Computed values

Calculations on Ge3Si3N8 (R3) with PET-OMat-S (machine-learned potential) yield a ΔHf of -0.54 eV/atom. With PBE+D3(BJ), we obtain for beta-Sn3N4 a mean atomic volume of 16.9 Å³/atom. Calculations on HfWO5 (I4mm) with MACE-MPA-0 (machine-learned potential) (remark: without LO-TO splitting) yield a maximum zone-center phonon frequency (no LO-TO splitting) of 924 cm^-1. In experiments on NbN (Fm-3m), the volume is 10.50 Å³/atom (diffraction). Calculations on NbN (Fm-3m) with AM05 yield a mean atomic volume of 10.7 Å³/atom. Calculations on BaSrHfTiO6 (F-43m) ((001) in-plane biaxial strain of -2.4%) with PET-MAD-S 1.6 (machine-learned potential) yield a mean atomic volume of 12.8 Å³/atom. With DFT (LDA), we obtain for SbNbAs2F2 (P-6m2) a D(E) averaged from about 0.2 eV below to about 0.2 eV above EF of 0.306 states/eV per atom. With DFT-PBEsol, we obtain for Mg2Zn5O7 (R3m) a theoretical energy band gap of 0.97 eV. Calculations on MnSi (Pm-3m) with DFT-r2SCAN (remark: doubtful: a missing or small moment may come from starting with too little spin, or none) yield a D(E) averaged from about 0.2 eV below to about 0.2 eV above EF of 0.923 states/eV per atom and an average Fermi velocity of 4.121 10⁵ m/s. With DFT-PBEsol, we obtain for rhombohedral Sb ((0001) in-plane biaxial strain of -2.4%) an average Fermi velocity of 6.897 10⁵ m/s, a total energy per atom referenced to zero strain of 9.323 meV/atom and a mean in-plane stress (negative in compression) of -1.974 GPa. With PET-OMat-S+D3(BJ) (machine-learned potential), we obtain for WMo3S8 (P-6m2) a lowest zone-centre optic mode frequency (negative when imaginary) of 17.74 cm^-1. Calculations on In2PAs (P-4m2) with DFT (LDA) (remark: without LO-TO splitting) yield a maximum zone-center phonon frequency (no LO-TO splitting) of 304 cm^-1. Calculations on Nb3V3SnGe (Pmm2) with DFT-PBE yield a mean atomic volume of 16.3 Å³/atom.